Task: estimate the rev-vdW-DF2 result for ReTe2 (P63/mmc).
Answer: lattice parameter along the a axis 3.679 angstrom, c 13.34 angstrom, ρ 9.376 g/cm^3, average nearest-neighbor distance ⟨d_NN⟩ 2.702 angstrom and minimum distance from Re to any other atom 2.702 angstrom
As measured, ReTe2 (orthorhombic, Pbca) has a density of 9.712 g/cm³ (calculated from lattice constants).

Q: What does PBEsol give for marcasite-type ruthenium diantimonide ((100) biaxial strain, ε = -1.5%)?
A: The lattice parameter along the a axis is 6.021 angstrom, the lattice parameter b is 6.560 angstrom, the c is 3.128 angstrom, the ρ is 9.262 g/cm^3, the average nearest-neighbor distance ⟨d_NN⟩ is 2.595 angstrom and the minimum distance from Ru to its nearest neighbors is 2.595 angstrom.
Measurements on RuSb2 (Pnnm) find a = 5.951, b = 6.674, c = 3.179 Å (diffraction, on the paper's own axes). Measurements on unstrained RuSb2 (loellingite, Pnnm) find a density of 9.063 g/cm³ (298 K).

Task: estimate the PBEsol result for fluorite-type MgF2 (Fm-3m) (at 8 GPa).
Answer: lattice parameter along the a axis 4.825 angstrom, ρ 3.683 g/cm^3, average nearest-neighbor distance ⟨d_NN⟩ 2.089 angstrom, minimum distance from Mg to its nearest neighbors 2.089 angstrom, distance from magnesium to the furthest atom in its first coordination sphere 2.089 angstrom and change in cell volume -5.873 %
When MgF2 (sellaite, P42/mnm) at ambient pressure is measured, the density is 3.15 g/cm³ (298 K).

Task: estimate the PBE+D3(BJ) result for monoclinic molybdenum sulfoselenide (MoSeS) (C2/m, monoclinic) ((100) biaxial strain, ε = -2%).
Answer: lattice parameter along the a axis 25.68 angstrom, lattice parameter b 3.148 angstrom, c 5.440 angstrom, ρ 6.372 g/cm^3, average nearest-neighbor distance ⟨d_NN⟩ 2.427 angstrom and minimum distance from Mo to its nearest neighbors 2.381 angstrom

Task: estimate the PBE+D3(BJ) result for trigonal ZrHfSSe3 (P3m1, trigonal) ((0001) biaxial strain, ε = -1.5%).
Answer: lattice parameter along the a axis 3.645 angstrom, c 12.03 angstrom, ρ 6.465 g/cm^3, average nearest-neighbor distance ⟨d_NN⟩ 2.621 angstrom, minimum distance from Hf to its nearest neighbors 2.652 angstrom and distance from hafnium to the furthest atom in its first coordination sphere 2.652 angstrom

Q: What does rev-vdW-DF2 give for rhombohedral Si3C2 (R3m, rhombohedral) ((0001) biaxial strain, ε = -4.5%)?
A: The lattice parameter along the a axis is 2.987 angstrom, the c is 43.28 angstrom, the ρ is 3.225 g/cm^3, the average nearest-neighbor distance ⟨d_NN⟩ is 1.900 angstrom, the minimum distance from C to its nearest neighbors is 1.604 angstrom and the distance from carbon to the furthest atom in its first coordination sphere is 1.891 angstrom.

Task: estimate the PBEsol result for hexagonal Al3Ta3C5 (P6_3/mmc, hexagonal) (under 15 GPa pressure).
Answer: lattice parameter along the a axis 3.188 angstrom, c 26.05 angstrom, ρ 9.906 g/cm^3, average nearest-neighbor distance ⟨d_NN⟩ 2.047 angstrom, minimum distance from C to its nearest neighbors 1.841 angstrom and distance from carbon to the furthest atom in its first coordination sphere 2.215 angstrom

Q: What does PBEsol give for ZrTi2VSi4 (Pmmm) (at 5 GPa)?
A: The lattice parameter along the a axis is 3.550 angstrom, the lattice parameter b is 4.227 angstrom, the c is 7.547 angstrom, the ρ is 5.135 g/cm^3, the average nearest-neighbor distance ⟨d_NN⟩ is 2.556 angstrom and the minimum distance from Ti to its nearest neighbors is 2.512 angstrom.

Q: What does PBE give for monoclinic AlSc5N6 (C2/m, monoclinic) (+1% [100] uniaxial strain)?
A: The lattice parameter along the a axis is 10.04 angstrom, the lattice parameter b is 4.470 angstrom, the c is 6.294 angstrom, the ρ is 4.167 g/cm^3, the average nearest-neighbor distance ⟨d_NN⟩ is 2.193 angstrom and the minimum distance from Sc to its nearest neighbors is 2.203 angstrom.

Q: What does PBE give for trigonal Ni3Fe2 (P-3m1, trigonal) ((0001) biaxial strain, ε = -3%)?
A: The lattice parameter along the a axis is 2.434 angstrom and the minimum distance from Ni to its nearest neighbors is 2.434 angstrom.

Task: estimate the PBE result for rhombohedral NbTaLi2O6 (R-3, rhombohedral) ((0001) biaxial strain, ε = +2%).
Answer: lattice parameter along the a axis 5.313 angstrom, c 13.66 angstrom, ρ 5.724 g/cm^3, average nearest-neighbor distance ⟨d_NN⟩ 2.016 angstrom, minimum distance from Ta to its nearest neighbors 2.004 angstrom and distance from tantalum to the furthest atom in its first coordination sphere 2.004 angstrom

Q: What does PBE give for rhombohedral Sc2YTiO6 (R32, rhombohedral)?
A: The lattice parameter along the a axis is 5.576 angstrom, the c is 13.91 angstrom, the ρ is 4.292 g/cm^3, the average nearest-neighbor distance ⟨d_NN⟩ is 2.017 angstrom, the minimum distance from Sc to its nearest neighbors is 2.056 angstrom and the distance from scandium to the furthest atom in its first coordination sphere is 2.191 angstrom.